First-principles data

- NaNiO₂ in P1̄, fixed NaMnO₂ cell: DFT (PBEsol) avg. NN distance r_NN 2.006 Å, average of the 4 shortest interatomic distances from the Ni site 1.888 Å
- In₂Al₂N₃Sb in P3m1, -3% biaxial strain in (0001), no Poisson relaxation: r²SCAN+D3(BJ) avg. NN distance r_NN 2.047 Å, shortest In nearest-neighbour distance 2.045 Å, longest In–X distance (X = first-shell neighbor) 2.219 Å
- KLaZrTiO₆ in P2/m, under 6 GPa: DFT (PBE) longest Zr–X distance (X = first-shell neighbor) 2.097 Å, (V − V_0)/V_0 -3.447 %
- W₂Re₂Se₇Te in Pm, +1.5% axial strain in the [100] direction: PBE+D3(BJ) calculated band gap 0.00 eV
- InGaSc₂N₄ in P3m1, P3m1 chemical order, 30% hetero-pairs: DFT (PBEsol) mean atomic volume 13.7 Å³/atom
- GaAl2N3 in Cm: DFT (PBEsol) (remark: doubtful: it includes the strain energy of another functional's geometry) ΔH_f -1.14 eV per atom
- Ba2TiMnO6 in P4/mmm: SevenNet-l3i5 (machine-learned potential) (remark: not the ground state) Voigt–Reuss–Hill shear modulus 93.32 GPa, polycrystalline Young's modulus (Hill) 231.0 GPa, C11 303.8 GPa, C12 91.63 GPa, C13 83.23 GPa, C33 215.2 GPa
- BaSrZr₂O₆ in Fm3̄m: TPSS CBM effective mass 0.50 m₀
- B3 AlSb, -0.5% axial strain in the [111] direction: DFT (PBEsol) mean atomic volume 29.3 Å³/atom [expt.: unstrained AlSb (F-43m): volume 28.86 Å³/atom (diffraction)]
- ScB₂N₃ in Fmm2: LAK CBM effective mass 0.56 m₀
- InBa₂NbO₆ in P4/mmm, under 4.5 GPa: DFT (r2SCAN) length of lattice vector a 4.109 Å, lattice parameter c 8.335 Å, theoretical density 6.826 g/cc, avg. NN distance r_NN 2.167 Å, shortest Ba nearest-neighbour distance 2.822 Å, longest Ba–X distance (X = first-shell neighbor) 3.034 Å
- Al₅P₃N₂ in R3m: PBE+D3(BJ) (remark: doubtful: it includes the strain energy of another functional's geometry) ΔH_f -0.63 eV per atom